According to r2SCAN+rVV10, orthorhombic SiAs (#36) has a Pugh's ratio B/G of 1.48, a v_l of 4.13 km s⁻¹, a shear wave velocity of 2.46 km s⁻¹, a Debye sound velocity v_D of 2.72 km s⁻¹, a θ_Debye of 285 K and an amorphous limit of the lattice thermal conductivity of 0.62 W/(m·K).
In experiments on UCr2Si2 (I4/mmm), the volume is 16.09 Å³/atom (diffraction). According to DFT (r2SCAN), tetragonal UCr2Si2 (uranium chromium silicide) (#139) has a volume per atom of 17 A^3/atom.
According to r2SCAN+rVV10, CaSbTe2F (P4/nmm) has a V_zz at the Ca nucleus of 1.89 ×10²¹ V/m², an EFG asymmetry (Ca) of 0.00, a Ca quadrupolar coupling constant C_Q (absolute value) of 1.86 MHz, a max. NQR freq. (Ca) of 0.399 MHz, a V_zz at the F nucleus of -1.52 ×10²¹ V/m² and an EFG asymmetry (F) of 0.00.
According to r2SCAN+rVV10, triclinic C11H13BrN2O2S2 (#2) has a C–Br nearest-neighbor distance of 1.91 angstrom.